compound & symmetry & system & theory & mean atomic volume [A^3/atom] & measured \\
\hline
Zr5Te4 & I4/m & +1.6% biaxial strain in the (001) plane & SevenNet-0 (machine-learned potential) & 26 & unstrained Zr5Te4 (I4/m): volume 24.74 Å³/atom (293 K, diffraction) \\
Hf6AlGaN2 & Amm2 & -0.8% uniaxial strain along [001] & PET-OMat-S (machine-learned potential) & 17 & - \\
C$_{14}$H$_{14}$N$_{4}$Se$_{4}$ & P-1 & - & rVV10 & 12 & - \\
Ta$_{4}$AuC$_{2}$Bi & P-6m2 & - & PET-MAD-S 1.6 (machine-learned potential) & 16 & - \\
Sb$_{2}$WO$_{6}$ & C2/m & - & PBEsol & 14 & Sb2WO6 (P-1): volume 14.04 Å³/atom (295 K, diffraction) \\
Ca3WO6 & P21/c & at 3 GPa & HSE06 & 13 & Ca3WO6 (P21/c) at ambient pressure: volume 12.91 Å³/atom (diffraction) \\
zirconium niobium selenide (Zr$_{3}$NbSe$_{8}$) & P-6m2 & - & rev-vdW-DF2 & 24 & - \\
Pd & Im-3m & - & r²SCAN & 15 & Pd (Fm-3m): volume 14.75 Å³/atom (diffraction) \\
AgSbO$_{2}$ & R-3m & - & SevenNet-l3i5 (machine-learned potential) & 16 & - \\
sodium gallium oxide (NaGaO$_{2}$) & R-3m & - & optB88-vdW & 13 & NaGaO2 (Pna21): volume 13.12 Å³/atom (diffraction) \\
CrFePt2 & C2/m & - & PBEsol & 13 & - \\
Nb$_{3}$TiSSe$_{7}$ & Pm & - & r2SCAN+D3(BJ) & 22 & - \\
intermetallic Co$_{5}$Ni & Cmmm & - & EAM (force field) & 11 & - \\
Mn$_{3}$Sn$_{2}$S$_{3}$Se$_{2}$ & R3m & - & PET-OMat-S (machine-learned potential) & 28 & - \\
CdPb$_{5}$SeTe$_{5}$ & P3m1 & under biaxial strain of -2.4% in the (0001) plane & HSE06 & 32 & - \\
W$_{3}$NbS$_{7}$Te & P3m1 & - & rVV10 & 20 & - \\
BF$_{2}$ & P2$_{1}$/c & - & rev-vdW-DF2 & 13 & volume 14.07 Å³/atom (diffraction) \\
intermetallic TiWCo$_{9}$Cu & R3m & uniaxial [1-100] strain of -0.75% & EAM (force field) & 12 & - \\
LuPd4 & I4/m & - & PBEsol & 16 & - \\
NiCuAl2 & Cmme & - & HSEsol+SOC & 12 & - \\
MgRuCuZn & Pmmm & +1.2% biaxial strain in the (001) plane & WC & 14 & - \\
ScSiTe3 & P-31m & - & rVV10 & 31 & - \\
Cu2Al3 & P-3m1 & +2.4% uniaxial strain along [1-100] & PBEsol & 15 & - \\
tetragonal PbCsBr$_{3}$ & - & - & r²SCAN & 41 & PbCsBr3 (Pnma): volume 39.83 Å³/atom (diffraction) \\
ZnSnAs2 & Ama2 & - & PBEsol & 25 & ZnSnAs2 (I-42d): volume 25.04 Å³/atom (diffraction) \\
Sr2LaFe3O9 & P-3m1 & - & SevenNet-l3i5 (machine-learned potential) & 12 & - \\
B$_{7}$N$_{3}$P$_{3}$As & Imm2 & - & r²SCAN & 9 & - \\
C4H6N2Se3 & P21/c & - & HSE06+D3 & 14 & - \\
magnesium yttrium tungsten oxide (Mg$_{2}$YWO$_{6}$) & R3 & - & SevenNet-0 (machine-learned potential) & 12 & - \\
vanadium tantalum niobium nitride (VTaNbN$_{3}$) & P3m1 & at p = 6 GPa & PBEsol & 10 & - \\
intermetallic WPd$_{7}$ & I4/mmm & - & LAK & 16 & - \\
In7AlN8 & Cm & at 8 GPa & GFN1-xTB (tight binding) & 15 & - \\